First-principles data

According to LDA, neutral interstitial H in monoclinic HPbSeBr [C2/m, #12] (calculated in a cell of 24 atoms) (remark: doubtful: a missing or small moment may come from starting with too little spin, or none) has a calculated widest gap near the Fermi level of 1.298 eV and a calculated gap between filled and empty levels of 0.000 eV.
At the r2SCAN+rVV10 level, a neutral missing Cd atom (site 6 of 6) in orthorhombic ordered CdS₀.₅Se₀.₅ [Pmm2, #25] (calculated in a cell of 32 atoms) shows a calculated widest gap near the Fermi level of 1.228 eV and a calculated gap between filled and empty levels of 0.000 eV.
At the HSE06+D3(BJ) level, Te substituting for Se in Zr3S5Se [P1] (1 in 4) shows a calculated widest gap near the Fermi level of 1.331 eV and a calculated gap between filled and empty levels of 1.331 eV.
According to PBEsol, a substitutional Pb impurity at the Tl site (12-fold site) in monoclinic AgTl₃Te₂ [P2₁/c, #14] (sublattice concentration 1/12) has a calculated widest gap near the Fermi level of 0.245 eV and a calculated gap between filled and empty levels of 0.000 eV.
According to HSE06, Co substituting for W (site 1 of 2) in monoclinic WO3 [P21/c] (1 in 8) has a calculated widest gap near the Fermi level of 2.230 eV, a calculated gap between filled and empty levels of 2.230 eV, a net spin moment of the cell of 3 μB and a largest spin moment on one atom of 0.684 μB. Experiment gives undoped WO3 (P21/c) a band gap of 2.6 eV.
At the HSE06+D3(BJ) level, Bi substituting for S (site 2 of 2) in SiS2 [P21/c] (1 in 24) shows a calculated widest gap near the Fermi level of 1.506 eV, a calculated gap between filled and empty levels of 1.506 eV, a net spin moment of the cell of 1 μB and a largest spin moment on one atom of 0.325 μB.
According to HSE06, tetragonal ordered Mg₀.₂Cd₀.₄Zn₀.₄O [I-4m2, #119] has a calculated widest gap near the Fermi level of 1.949 eV and a calculated gap between filled and empty levels of 1.949 eV.
According to r2SCAN+D3(BJ), a substitutional Sc impurity at the Ti site in monoclinic titanium trisulfide [P2₁/m, #11] (sublattice concentration 1/8) has a calculated widest gap near the Fermi level of 0.573 eV and a calculated gap between filled and empty levels of 0.000 eV. As measured, undoped TiS3 (P21/m) has a band gap of 1.0 eV.
According to PBEsol+D3(BJ), monoclinic ordered In₀.₂Ga₀.₈N [Cm, #8] has a calculated widest gap near the Fermi level of 1.070 eV and a calculated gap between filled and empty levels of 1.070 eV. In experiments on In0.2Ga0.8N (alloy, P63mc), the band gap is 2.66 eV (film, 45 nm, band-edge photoluminescence peak).
At the r2SCAN level, a substitutional P impurity at the O site (site 2 of 3) in Cs₃HSe₂O₈ phase III (3.12% P substitution) (remark: doubtful) shows a calculated widest gap near the Fermi level of 2.165 eV.
At the DSH level, a substitutional Li impurity at the vanadium site in α-vanadium pentoxide (sublattice concentration 1/8) shows a calculated widest gap near the Fermi level of 4.538 eV, a calculated gap between filled and empty levels of 4.538 eV, a net spin moment of the cell of 2 μB and a largest spin moment on one atom of 0.975 μB. In the lab, undoped V2O5 (Pmmn) shows a band gap of 2.2 eV (indirect).
At the HSE06 level, a substitutional S impurity at the N site (next to 1 Al and 3 Ga) in trigonal ordered Ga₂.₅Al₀.₅N₂P [P3, #143] (sublattice concentration 1/12) shows a calculated widest gap near the Fermi level of 1.266 eV and a calculated gap between filled and empty levels of 0.000 eV.